Calculated properties

Within HSE06, high-temperature hexagonal barium aluminum oxide (+2.4% biaxial strain in the (0001) plane) is found to have an electron effective mass of 0.44 m0.
Within HSE06+D3, CH₂As₄ (space group P1, no. 1) is found to have an electron effective mass of 0.37 m0.
Within r²SCAN, Rb3KBe2Pb2 (space group Pm) is found to have an electron effective mass of 0.25 m0.
As measured, In2O3 (cubic, Ia-3) at ambient pressure has an electron mass of 0.3 m_e. diindium trioxide (space group C2/m, no. 12) (at 10 GPa) was studied in PBEsol, where its electron effective mass equals 0.15 m0.
Within PBEsol, B₇N₂P₅ (space group I-4m2, no. 119) is found to have an electron effective mass of 0.30 m0.
the hafnium molybdenum sulfide HfMo₂S₈ (space group P-3m1, no. 164) was studied in r2SCAN+D3(BJ), where its electron effective mass equals 0.75 m0.
Zn2SeO (space group P-4m2) was studied in LDA, where its electron effective mass equals 0.10 m0.
the sodium indium nickel fluoride Na₂InNiF₈ (space group P2/m, no. 10) was studied in r2SCAN+rVV10 (remark: doubtful), where its electron effective mass equals 5.60 m0.
When unstrained Cu2O (Pn-3m) is measured, the electron mass is 0.99 m_e. cuprite (red copper oxide) (+2.25% shear strain between [110] and [001]) was studied in r²SCAN, where its electron effective mass equals 0.94 m0.
Within PBEsol, the lead cadmium tin sulfide Pb₂CdSn₃S₆ (space group C2/m, no. 12) (remark: doubtful: the gap is so narrow that the bands may be inverted) is found to have an electron effective mass of 0.15 m0.
Within HSE06, RbBrCl₂ (space group R-3m, no. 166) (+2% biaxial strain in the (0001) plane, other dimensions held) is found to have an electron effective mass of 0.97 m0.
Na2InBiI6 (space group R3) (+0.5% biaxial strain in the (0001) plane) was studied in GLLB-SC, where its electron effective mass equals 0.92 m0.
Within PBEsol, ZnSnSSe (space group R3m, no. 160) is found to have an electron effective mass of 0.48 m0.
Within LDA, MgSn2S2Se (space group I4mm) (remark: doubtful: the gap is so narrow that the bands may be inverted) is found to have an electron effective mass of 0.28 m0.
Within rev-vdW-DF2, ordered GaSe₀.₇₅S₀.₂₅ (space group P6₃mc, no. 186) (at 3 GPa) (remark: doubtful) is found to have an electron effective mass of 0.34 m0.
Within mTASK, LiNbO2 (space group P63/mmc) (+3% uniaxial strain along [1-100], other dimensions held) is found to have an electron effective mass of 1.15 m0.
germanium disulphide (space group P4₂/nmc, no. 137) (at 2 GPa) was studied in rVV10, where its electron effective mass equals 0.18 m0.
Within r²SCAN, ordered Ga₂Sb₁.₅As₃.₅ (space group R3, no. 146) (remark: doubtful: the gap is so narrow that the bands may be inverted) is found to have an electron effective mass of 0.15 m0.
Within r2SCAN+rVV10, SnPtS4 (space group P3m1) (-3% biaxial strain in the (0001) plane) is found to have an electron effective mass of 0.52 m0.
When ZnTe (F-43m) is measured, the electron mass is 0.13 m_e. Within PBEsol, zinc telluride (space group P6₄22, no. 181) is found to have an electron effective mass of 0.05 m0.
the scandium gallium aluminum nitride Sc₃GaAl₂N₆ (space group Cm, no. 8) (+1.6% uniaxial strain along [001]) was studied in BLYP, where its electron effective mass equals 0.85 m0.
the copper gallium aluminum telluride CuGa₄AlTe₈ (space group P-42m, no. 111) was studied in rVV10 (remark: doubtful: the gap is so narrow that the bands may be inverted), where its electron effective mass equals 0.07 m0.
C8H12O4 (space group P-1) was studied in LDA (remark: doubtful), where its electron effective mass equals 4.49 m0.
elemental nitrogen (space group P6₃/mmc, no. 194) (-2% biaxial strain in the (0001) plane) was studied in TASK (remark: doubtful: the differences between the cells may be largely numerical noise or rounding), where its electron effective mass equals 2.07 m0.